1. Sb3AsS6 (Cm, monoclinic), spin polarisation off: r²SCAN+D4 formation energy -0.26 eV per atom
2. Dy2Se2S (Immm, orthorhombic): HSE06 (remark: 4f levels left out) theoretical least direct gap 2.29 eV, theoretical band gap with spin-orbit coupling 1.66 eV
3. TlCaBr3 (Cmcm): r²SCAN's harmonic phonons, and in part a learned potential's expansion of a structure that it relaxed and DFT didn't zero-point shift of the gap, with r2SCAN's phonons -194 meV, shift of the gap at 300 K from the static crystal's, with r2SCAN's phonons -456 meV, change of the gap with temperature near 300 K, with r2SCAN's phonons -1.150 meV/K
4. Ca2MgZn3 (R-3m, rhombohedral): r²SCAN+rVV10 density 3.92 g/cm³, energy above competing phases 52 meV/atom, cohesive energy 2.09 eV/atom, states at Fermi level 0.57 per eV per atom
5. (1 0 0)-oriented YSbSe3 surface (Pnma, orthorhombic): r2SCAN ionization energy 5.73 eV
6. DyMg4O(BO3)3 (Cm): HSE06 (remark: 4f levels left out) theoretical least direct gap 5.98 eV
7. LiCl (P63mc, hexagonal): r2SCAN formation energy -2.07 eV per atom; vs observed: LiCl (Fm-3m): formation enthalpy = -408.5 kJ/mol (compiled standard enthalpy)
8. MgZr4O9 (C2/m, monoclinic): r2SCAN formation energy -3.57 eV per atom